Calculated properties

compound, symmetry, functional, calculated energy band gap [eV], experiment
InGa3N4, I-42m, HSE06 hybrid DFT, 2.14, "In0.25Ga0.75N (alloy, wurtzite, P63mc): band gap 2.71 eV (film, spectroscopic ellipsometry)"
MgZnGaS₃Cl, P2₁/c, HSE06 hybrid DFT, 3.92, -